DFT results

With PET-OMat-S (machine-learned potential), we obtain for PdNiGe2 (No. 31) a Voigt–Reuss–Hill shear modulus of 43.25 GPa and an E_VRH of 116.0 GPa. With PW91, we obtain for the (110) surface plane of half-Heusler HfNiSi (4.0 Å slab) an electron affinity of 3.3 eV. Calculations on a (110) film of CoFe (about 12 Å thick, with Ti for the outermost Fe) with r2SCAN (remark: doubtful) yield a net magnetization of 1.6 μB/atom. Calculations on a 2D sheet of ReSTe (No. 160) (1-layer) with PET-MAD-S 1.6 (machine-learned potential) (remark: doubtful: it includes the strain energy of another functional's geometry) yield an E_form of 0.1 eV/atom. Calculations on the (11-20) surface plane of Al3NPAs (No. 156) (3.7 Å slab) with PBE yield an ionization energy of 5.7 eV. In the lab, ZrOS (P213) shows a volume of 15.40 Å³/atom (diffraction). Calculations on cubic zirconium oxysulfide with r2SCAN yield a volume of 16 A^3/atom. In experiments on TaC (Fm-3m), the Debye temperature is 616 K (calorimetric, per gram-atom of alloy, low-temperature heat capacity). With PET-OMAD-S (machine-learned potential), we obtain for rock-salt TaC (Fm-3m) a longitudinal acoustic velocity (polycrystalline average) of 5.934 km/s, a polycrystalline transverse sound velocity of 3.267 km/s and a Debye temperature from elastic constants of 488.4 K. With optB88-vdW, we obtain for the (100) surface plane of SrCaH4 (No. 31) (5.6 Å slab) a theoretical band gap of 3.6 eV. Calculations on Li2TaNbO6 (R3) with PBEsol yield an E_form of -2.8 eV/atom. Calculations on CaAl2C2 (No. 10) with PBE yield a lattice parameter along the a axis of 4.229 angstrom, a lattice parameter b of 3.195 angstrom, a c of 5.747 angstrom, a calculated density of 2.650 g/cm3, an average nearest-neighbor distance ⟨dNN⟩ of 2.092 angstrom and a conventional-cell β of 107.7 degrees. Calculations on the (11-20) surface plane of Fe2AsI (No. 187) (3.7 Å slab) with MACE-MPA-0 (machine-learned potential) yield a specific surface energy of 0.3 J m⁻². Calculations on a neutral In-on-Se antisite in β-InSe (P63/mmc) (32-atom cell, In-rich) with r2SCAN+D3(BJ) yield a defect formation energy of 1.8 eV.